{"formula": "trigonal ZnCd2SeTe2", "sg": "P3m1", "case": "-0.75% biaxial strain parallel to (0001)", "xc": "DFT (PBEsol)", "remark": "without LO-TO splitting", "maximum zone-center phonon frequency (no LO-TO splitting) [1/cm]": 191}
{"formula": "hexagonal Pd2La", "sg": "P6/mmm", "case": "-2% biaxial strain parallel to (0001)", "xc": "DFT (PBEsol)", "atomic volume [Å³ per atom]": 21.5}
{"formula": "tetragonal Gd2SiMoO8", "sg": "I-4", "case": "-1.5% biaxial strain parallel to (001)", "xc": "DFT (PBEsol)", "atomic volume [Å³ per atom]": 11.6}
{"formula": "WSeTe", "case": "sheet, +2% biaxial strain in its plane", "xc": "PET-OMat-S (machine-learned potential)", "remark": "without LO-TO splitting", "maximum zone-center phonon frequency (no LO-TO splitting) [1/cm]": 267}
{"formula": "SiGeN2O", "sg": "P21", "case": "+1% biaxial strain in the (100) plane", "xc": "DFT (PBEsol)", "minimum optical phonon frequency ω_min at the Γ point (imaginary modes negative) [1/cm]": 154.7, "average electronic part of the relative permittivity": 3.704, "zero-frequency electronic refractive index (directional average)": 1.924}
{"formula": "WReSe2Te2", "sg": "P3m1", "xc": "rev-vdW-DF2", "atomic volume [Å³ per atom]": 23.1}
{"formula": "orthorhombic CrNbN2", "sg": "Pmm2", "xc": "DFT (PBEsol)", "atomic volume [Å³ per atom]": 9.3}
{"formula": "zinc-blende SiGe", "sg": "F-43m", "xc": "DFT (PBEsol)", "remark": "without LO-TO splitting", "maximum zone-center phonon frequency (no LO-TO splitting) [1/cm]": 399, "lab value": "Si0.5Ge0.5 (diamond-type random alloy, Fd-3m): highest zone-centre phonon 490 cm⁻¹ (film, 300 K, Raman scattering)"}
{"formula": "ScGaO3", "sg": "Pnma", "case": "-1.5% uniaxial strain along [001]", "xc": "PET-MAD-S 1.6 (machine-learned potential)", "atomic volume [Å³ per atom]": 10.0}
{"formula": "tetragonal ordered Ca0.5Sr0.5NbO3", "sg": "P4/mmm", "xc": "MACE-MPA-0 (machine-learned potential)", "atomic volume [Å³ per atom]": 13.4}
{"formula": "K4ZnP2", "sg": "R-3m", "case": "+4.5% shear strain between [0001] and [1-100]", "xc": "SCAN", "calculated energy gap [eV]": 1.33}
{"formula": "orthorhombic ordered Zn0.5Cd0.5B2H8", "sg": "Cmm2", "xc": "DFT (PBEsol)", "E_form [eV per atom]": -0.02}